First-principles data

CrCuFeNi (P4mm, tetragonal) was studied in optB86b-vdW, where its cell volume per atom equals 11.1 Å³ per atom.
Within PET-OMat-S (machine-learned potential), C2CoY (Amm2, orthorhombic) is found to have a cell volume per atom of 12.0 Å³ per atom.
AgCuO (Cmme) (at 5 GPa) was studied in PBEsol, where its cell volume per atom equals 13.0 Å³ per atom.
4H-silicon (P63/mmc, hexagonal) was studied in LDA, where its cell volume per atom equals 19.5 Å³ per atom. When Si (Fd-3m) is measured, the volume is 20.02 Å³/atom (298 K, diffraction).
Within MACE-MPA-0 (machine-learned potential), Fe3Ge (Fm-3m, cubic) is found to have a cell volume per atom of 12.0 Å³ per atom. In experiments on Fe3Ge (P63/mmc), the volume is 12.21 Å³/atom (diffraction).
MgPbS2 (R3m, rhombohedral) was studied in LDA, where its cell volume per atom equals 26.9 Å³ per atom.
CdGeBr6 (R3) was studied in LDA, where its cell volume per atom equals 26.8 Å³ per atom.
Within PBE, Ag4GaMn2Pb (R-3m, rhombohedral) is found to have a cell volume per atom of 18.5 Å³ per atom.
Within r2SCAN+D4, ordered AlSe0.5S0.5 (P-6m2, hexagonal) (ε_biax = -1.6% in the (0001) plane) is found to have a cell volume per atom of 22.9 Å³ per atom.
Br2CuLi (P-4m2, tetragonal) was studied in PET-MAD-S 1.6+D3(BJ) (machine-learned potential), where its cell volume per atom equals 22.3 Å³ per atom.
ordered In2Si0.5Ge1.5O7 (R-3m, rhombohedral) (under uniaxial strain of -1% in the [1-100] direction) was studied in PET-OMat-S (machine-learned potential), where its cell volume per atom equals 10.7 Å³ per atom.
copper(I) sulfide (Cu2S) (Cmcm, orthorhombic) was studied in PBE, where its cell volume per atom equals 16.9 Å³ per atom. In the lab, Cu2S (P43212) shows a volume of 15.02 Å³/atom (diffraction).